First-principles data

At the r²SCAN+rVV10 level, V3Ru (Cmcm) shows a formation energy of -0.34 eV/atom.
At the rVV10 level, CdHgSb4S8 (C2/m) shows a formation energy of -0.41 eV/atom.
According to r²SCAN, TiPtAl2 (P4/mmm) has a formation energy of -0.84 eV/atom.
At the PET-MAD-S 1.6 (machine-learned potential) level, Be2Sn2P3Bi (C2) shows a formation energy of -0.13 eV/atom.
According to LAK, K2NiF4-type K2ZnF4 (remark: doubtful: it includes the strain energy of another functional's geometry) has a formation energy of -3.00 eV/atom.
According to MS-B86bl, chalcopyrite BeSiAs2 (I-42d) has a formation energy of -0.25 eV/atom.
According to r²SCAN+rVV10, NbNiCo4 (F-43m) has a formation energy of -0.03 eV/atom.
According to r²SCAN, Cd4Te3O (P-43m) has a formation energy of -0.59 eV/atom.
According to optB88-vdW, InB4N3P2 (Imm2) has a formation energy of -0.01 eV/atom.
According to PBEsol, Sc2C (Pnnm) has a formation energy of -0.42 eV/atom.
According to MACE-MPA-0 (machine-learned potential), BiSbGeO5 (Cm) has a formation energy of -1.59 eV/atom.
At the HSE06 level, GaAl6Sb7 (R3m) (remark: doubtful: it includes the strain energy of another functional's geometry) shows a formation energy of -0.28 eV/atom.
At the r²SCAN level, ZrSiO4 (P6_3mc) shows a formation energy of -3.20 eV/atom. As measured, ZrSiO4 (I41/amd) has a formation enthalpy of -2035 kJ/mol (powder, 298 K, oxide melt solution calorimetry).
At the PET-OMat-S (machine-learned potential) level, LaNi4Al (Cmmm) shows a formation energy of -0.47 eV/atom. Experimentally, LaNi4Al (P6/mmm) has a formation enthalpy of -58.6 kcal/mol (aluminum solution calorimetry).
According to PET-OMat-S (machine-learned potential), SrIrAs (P6_3/mmc) has a formation energy of -0.68 eV/atom.
At the PET-OMAD-S (machine-learned potential) level, LuInS2 (R3m) shows a formation energy of -1.28 eV/atom.
At the HSE06 level, chalcopyrite BeGeAs2 shows a formation energy of -0.27 eV/atom.
At the r²SCAN+D3(BJ) level, Zr4P2Se3S (Pm) shows a formation energy of -1.62 eV/atom.
According to RPA@r²SCAN, chalcopyrite MgSiN2 has a formation energy of -1.29 eV/atom.
According to r²SCAN, Nb4C3N (P4/mmm) has a formation energy of -0.80 eV/atom.
According to PET-MAD-S 1.6 (machine-learned potential), Ga2AlN2Sb (P3m1) has a formation energy of -0.55 eV/atom.
At the LDA level, SrYAl4 (F-43m) shows a formation energy of -0.40 eV/atom.
According to SevenNet-0 (machine-learned potential), Ru4Cu3NiP4 (P-43m) has a formation energy of -0.34 eV/atom.
According to BLYP+D3, KBa2PO (P4/mmm) has a formation energy of -1.72 eV/atom.
According to r²SCAN, MnCu2Sb (Fm-3m) has a formation energy of 0.15 eV/atom.
At the HSE06 level, Pd2B (C2/m) (remark: doubtful: it includes the strain energy of another functional's geometry) shows a formation energy of -0.28 eV/atom.
At the rev-vdW-DF2 level, InGa5AlAs7 (R3m) (remark: doubtful: it includes the strain energy of another functional's geometry) shows a formation energy of -0.30 eV/atom.
At the r²SCAN level, Mg2V4CN (P-3m1) shows a formation energy of -0.48 eV/atom.
According to MACE-MPA-0 (machine-learned potential), Ti3Mo2 (R-3m) has a formation energy of -0.11 eV/atom.
According to LAK, MgCd2Zn2Se5 (I-4m2) (remark: doubtful: it includes the strain energy of another functional's geometry) has a formation energy of -0.96 eV/atom.
At the SevenNet-l3i5 (machine-learned potential) level, Sr3In2SnGe (Imm2) shows a formation energy of -0.55 eV/atom.
According to AM05, Zr2AgCd (P4/mmm) has a formation energy of -0.13 eV/atom.